We ran DFT-r2SCAN on Ti2GaAl (Cmmm) (-1.5% biaxial strain in the (100) plane) and found that its density of states within about 0.2 eV of the Fermi level is 0.731 states/eV per atom and its mean Fermi velocity is 3.579 10⁵ m/s. When SnGe2SiO8 (C2, monoclinic) ((100) biaxial strain, ε = -1.5%) is calculated with DFT-PBEsol, the calculated smallest direct gap is 2.888 eV. When Fe2O3 (R-3c, rhombohedral) ((0001) biaxial strain, ε = -1.5%) is calculated with DFT-PBEsol, the lattice constant a is 4.641 Å, the lattice constant c is 13.45 Å, the density is 6.340 g/cm³, the mean distance to the nearest neighbour is 1.861 Å, the shortest distance from Fe to its first shell of neighbours is 1.861 Å and the longest distance from Fe to its first shell of neighbours is 1.941 Å. When unstrained Fe2O3 (hematite, R-3c) is measured, the density is 5.1 g/cm³ (natural mineral). We ran RPBE on wurtzite GaAs (P63mc) (+1.5% biaxial strain in the (0001) plane) and found that its energy relative to the unstrained cell is 4.103 meV/atom and its mean in-plane stress, positive in tension is 1.895 GPa. When antifluorite Na2S (Fm-3m, cubic) is calculated with GW (G0W0 from PBE), the calculated smallest direct gap is 4.168 eV. When Fe3Co2Ni (P4/mmm) (-1.2% biaxial strain in the (001) plane) is calculated with AM05, the density of states within about 0.2 eV of the Fermi level is 1.103 states/eV per atom, the spin polarisation near the Fermi level is -76.28 %, the largest spin moment on one atom is 2.669 μB, the energy relative to the unstrained cell is 1.161 meV/atom and the mean in-plane stress, positive in tension is -1.225 GPa. We ran DFT-PBE on Cd3GaC (Pm-3m, cubic) and found that its volume is 20.3 Å³/atom. We ran DFT-PBE on CaCd2S3 (Cmmm, orthorhombic) and found that its density of states within about 0.2 eV of the Fermi level is 0.166 states/eV per atom. When K2WO4 (C2/m) (at 9 GPa) is calculated with r2SCANh, the calculated band gap is 5.90 eV. When MgZn2O3 (Cm, monoclinic) (Cm site ordering, fraction of unlike pairs = 50%) is calculated with DFT-PBEsol, the energy of formation is -1.90 eV/atom. When ordered Zr0.5Ti0.5O2 (Cmmm, orthorhombic) ((001) biaxial strain, ε = +1%) is calculated with DFT-PBE, the lattice constant a is 6.775 Å, the lattice constant b is 6.847 Å, the lattice constant c is 3.113 Å, the density is 4.670 g/cm³, the mean distance to the nearest neighbour is 2.017 Å and the shortest distance from Ti to its first shell of neighbours is 1.999 Å. Experiment gives unstrained Zr0.5Ti0.5O2 (orthorhombic, Pbcn) a density of 5.15 g/cm³ (theoretical density from unit cell). When ZnSe (P63mc) is calculated with HSE06@PBE, the calculated band gap is 2.13 eV. When ZnSe (F-43m) is measured, the band gap is 2.82 eV.